1. GeSiO4 (C2): DFT (PBE) (remark: doubtful) directional harmonic mean hole mass ⟨1/m_h*⟩⁻¹ 4.405 m_0
2. hcp Au (P63/mmc), +0.5% biaxial strain in the (11-20) plane: r2SCAN+D4 (remark: doubtful) density of states within about 0.2 eV of the Fermi energy 0.287 states/eV per atom
3. NbNiAl2 (I-4m2), +1.5% isotropic strain within the (001) plane: MACE-MPA-0 (machine-learned potential) V/N 15.1 Å³ per atom
4. TaNb2VO10 (P4mm): SevenNet-l3i5 (machine-learned potential) lowest optical phonon frequency at Γ (imaginary shown as negative) -192.6 cm^-1
5. CsCdI2Br (Pmmm), ε = +2.4% along [010], all other strain components zero: PET-MAD-S 1.6 (machine-learned potential) lowest optical phonon frequency at Γ (imaginary shown as negative) 27.53 cm^-1
6. PbFCl-type yttrium oxychloride, +1.5% isotropic strain within the (001) plane: DFT (PBEsol) m_e* 0.64 m_0
7. B1 gallium arsenide: RPBE V/N 20.6 Å³ per atom [measured: GaAs (F-43m): volume = 22.59 Å³/atom (diffraction)]
8. NbRuCo2 (P4/mmm): PET-OMat-S (machine-learned potential) bulk modulus 224 GPa
9. Ga4Se3S (Pm): SevenNet-l3i5+D3(BJ) (machine-learned potential) (remark: without LO-TO splitting) highest phonon wavenumber at q = 0 (without LO–TO splitting) 299 cm^-1 [measured: Ga4Se3S (alloy, P-6m2): highest zone-centre phonon = 324.9 cm⁻¹ (300 K, Raman scattering)]
10. SnWO5 (Pm), +1% biaxial strain in the (001) plane: PBE0@PBE calculated minimum direct band gap 3.312 eV
11. Sn2ZnS2Se (Imm2): vdW-DF-cx calculated band gap E_g 0.00 eV
12. sodium nickel oxide (P6_3/mmc): DFT (PBE) heat of formation -0.92 eV per atom